Simulation summary

## WRu3O8 in Pmmm, no. 47
PET-MAD-S 1.6 (machine-learned potential) results
volume: 11 Å^3/atom

## ordered CdSe0.5Te0.5 in P3m1, no. 156, -1.5% biaxial strain parallel to (0001)
PET-MAD-S 1.6 (machine-learned potential) results
volume: 31 Å^3/atom

## MAX-phase Ta2GaC
PBE results
volume: 14 Å^3/atom

## wurtzite aluminum nitride
PBE results
volume: 11 Å^3/atom
experiment: volume 10.43 Å³/atom (diffraction)

## aluminum antimonide (AlSb) in F-43m, no. 216
PET-OMat-S (machine-learned potential) results
volume: 30 Å^3/atom
experiment: volume 28.86 Å³/atom (diffraction)

## ordered Sn0.125Si0.375Ge0.5 in Amm2, no. 38
PBE results
volume: 24 Å^3/atom

## ordered Zr0.5Hf0.5O2 in P4/mmm, no. 123
SevenNet-l3i5 (machine-learned potential) results
volume: 11 Å^3/atom

## TiAl in P-6m2, +2% biaxial strain in the (0001) plane
PBEsol results
volume: 17 Å^3/atom

## Mn3GaN in Pm-3m
SevenNet-0 (machine-learned potential) results
volume: 11 Å^3/atom
experiment: volume 11.85 Å³/atom (diffraction)

## beta-indium monoselenide in P6_3/mmc, no. 194
PBE+D3(BJ) results
volume: 29 Å^3/atom

## laitakarite (Bi4Se3) in R-3m, no. 166, -0.8% biaxial strain parallel to (0001)
PBE+D3(BJ) results
volume: 30 Å^3/atom
experiment: unstrained Bi4Se3 (R-3m): volume 30.08 Å³/atom (diffraction)

## ordered GaSe0.625S0.375 in Cm, no. 8, -3.6% biaxial strain parallel to (100)
SevenNet-l3i5+D3(BJ) (machine-learned potential) results
volume: 22 Å^3/atom